Li2Mg2S3 (space group R-3m) was studied in DFT (r2SCAN), where its average volume per atom equals 16.5 Å^3/atom. La3Si2O8Cl (space group C2/c) was studied in DFT (r2SCAN), where its average volume per atom equals 14.9 Å^3/atom. Experimentally, it has a volume of 14.80 Å³/atom (diffraction). Within r2SCAN+rVV10, BaAsO2I (space group Ama2) is found to have an average volume per atom of 23.1 Å^3/atom. TlAlO2 (space group R32) was studied in hybrid DFT (HSE06), where its average volume per atom equals 15.0 Å^3/atom. In experiments on TlAlO2 (R-3m), the volume is 14.90 Å³/atom (diffraction).